Computed values

## Be2HgZnS4 (space group Cm, no. 8)
MACE-MPA-0 (machine-learned potential) results
incompressibility: 71 GPa

## double perovskite strontium aluminum tantalate (space group Fm-3m, no. 225), biaxial ε∥ = +0.5%, (110) plane
HSE06+BSE results
EB of the lowest-lying direct exciton: 0.719 eV
R(589 nm): 13.86 %
refractive index at 589 nm: 2.186

## Fr2KScCl6 (space group Fm-3m)
r2SCAN results
photon energy at which the absorption coefficient reaches 10 μm⁻¹: 4.846 eV
R(589 nm): 7.553 %
refractive index at 589 nm: 1.758
imaginary refractive index (589 nm): 0.000
refractive index at 193 nm: 2.132
imaginary refractive index (193 nm): 0.649

## MnIr2Zn (space group P4/mmm, no. 123)
LDA (VWN) results
remark: not the ground state
calculated band gap: 0.00 eV

## vacancy-ordered double perovskite Cs2TeBr6 (space group Fm-3m)
PBEsol results
V/N: 35.7 Å³/atom
measured: volume 35.71 Å³/atom (diffraction)

## MgSe2 (space group Pnnm, no. 58)
PET-OMAD-S (machine-learned potential) results
V/N: 22.7 Å³/atom

## HfFe2Ge (space group Fm-3m, no. 225)
r2SCAN results
incompressibility: 220 GPa

## HfNb2Pd15Si3 (space group Cmmm, no. 65), -0.8% [010] uniaxial strain
r2SCAN results
lattice constant a: 5.599 Å
cell parameter along the b axis: 16.68 Å
lattice parameter c: 6.894 Å
density ρ: 10.55 g cm⁻³
mean nearest-neighbor separation: 2.540 Å
shortest center-to-vertex distance in the Si coordination polyhedron: 2.444 Å

## Ni6AlS2 (space group I4mm)
PET-OMat-S (machine-learned potential) results
V/N: 12.4 Å³/atom

## CoPt3 (space group P4/nmm, no. 129), using the CoMn3 cell parameters
PBEsol+DMFT results
largest paramagnetic-state d-shell local moment at long times: 0.382 Bohr magnetons
largest instantaneous d-shell magnetic moment: 1.428 Bohr magnetons
quasiparticle mass renormalization: 1.304

## La5Cd2Sn (space group I4/mcm, no. 140), biaxial ε∥ = -3.6%, (001) plane
mBEEF results
calculated band gap: 0.00 eV

## C6H2B2Br2Se4 (space group P-1, no. 2), using the C6H2B2Cl2Se4 cell parameters
r²SCAN+D3(BJ) results
remark: doubtful
directional harmonic mean hole mass ⟨1/mh*⟩⁻¹: 3.402 m_0

## Li2MgGeS4 (space group I-4, no. 82)
HSE12s results
calculated minimum vertical band gap: 4.303 eV

## SiSb (space group R3m, no. 160)
r²SCAN+D3(BJ) results
incompressibility: 30 GPa

## GaN (space group R3m), on the lattice of AlN
PBEsol results
directional harmonic mean hole mass ⟨1/mh*⟩⁻¹: 0.455 m_0
measured: unstrained GaN (zincblende, wurtzite): hole mass 0.6 m_e (300 K)

## LaCdGa (space group P63/mmc, no. 194)
HSE06 results
heat of formation: -0.58 eV/atom

## α-lead(II) oxide (space group P4/nmm, no. 129), shear strain of +4.5% between the [100] and [001] directions
SG4 results
effective mass of electrons: 0.32 m_0

## NaPbCoH6 (space group Cm)
optB86b-vdW results
remark: doubtful
effective mass of electrons: 0.80 m_0

## Mn6SiGeC2 (space group I-42m, no. 121), biaxial ε∥ = +3%, (001) plane
PBEsol results
remark: doubtful
V/N: 10.9 Å³/atom

## Ag2CuSn2 (space group I4mm, no. 107)
PBEsol results
V/N: 19.1 Å³/atom

## Cd2SnSSe2 (space group P-3m1, no. 164)
AM05 results
V/N: 22.9 Å³/atom

## TiTaCo3Ag (space group R3m, no. 160)
PBEsol results
calculated band gap: 0.00 eV

## delafossite copper indium oxide (space group R-3m, no. 166), shear strain of +2.25% between the [0001] and [11-20] directions
r2SCAN results
E_strain: 0.408 meV atom⁻¹
shear stress τ: 0.426 GPa

## Hf3MnPd12 (space group P4/mmm)
r2SCAN results
total magnetic moment per atom: 0.28 μB per atom